Calculated properties

DFT-r2SCAN run on RbScSnBr6 [P312] finished: volume = 38.5 A^3/atom
PET-OMat-S (machine-learned potential) run on RhSn [P2_13] finished: volume = 17.6 A^3/atom; vs expt.: volume 16.90 Å³/atom (diffraction)